Task: estimate the HLE16 result for orthorhombic Cd3 Se2 Te1 (Imm2).
Answer: mean electronic relative permittivity 5.490 and long-wavelength refractive index (mean over directions) 2.343

As measured, O6 Pb1 Se2 (P21/c) has a = 4.811, b = 8.768, c = 7.079 Å (single crystal, single-crystal X-ray diffraction, on the paper's own axes). As measured, O6 Pb1 Se2 (monoclinic) has a density of 5.461 g/cm³ (X-ray diffraction).
Task: estimate the r²SCAN result for monoclinic O6 Pb1 Se2 (P21/c).
Answer: density 5.261 g/cm³, mean distance to the nearest neighbour 1.758 Å, lattice constant a 4.866 Å, lattice constant b 8.868 Å, lattice constant c 7.181 Å and β of the conventional cell 110.0 °

Q: What does GGA-PBEsol give for orthorhombic intermetallic SrCu (Cmcm) (remark: without LO-TO splitting)?
A: The highest zone-center phonon frequency is 172 cm⁻¹.

Q: What does GGA-PBEsol give for NbV2SiC4 (P3m1)?
A: The elastic constant C33 is 344.3 GPa, the elastic constant C44 is 58.95 GPa, the Poisson's ratio (Hill average) is 0.337, the longitudinal speed of sound in a polycrystal is 8.068 km/s, the transverse speed of sound in a polycrystal is 4.003 km/s and the elastic Debye temperature is 591.1 K.

Task: estimate the TM result for tetragonal intermetallic AuCu2Zn (I4/mmm).
Answer: volume 13.3 Å³ per atom

Q: What does MACE-MPA-0+D3(BJ) (machine-learned potential) give for monoclinic barium lead hafnium oxide (BaPbHf2O6) (Cm)?
A: The formation energy is -3.11 eV per atom.

Q: What does rVV10+SOC give for orthorhombic Al1 Ga3 P2 Sb2 (Cmm2) (+4.5% uniaxial strain along [001])?
A: The energy relative to the unstrained cell is 11.11 meV/atom and the uniaxial stress, positive in tension is 3.191 GPa.

Task: estimate the r2SCAN+D4 result for rhombohedral barium magnesium oxide (Ba3MgO4) (R-3c).
Answer: static dielectric constant 27.7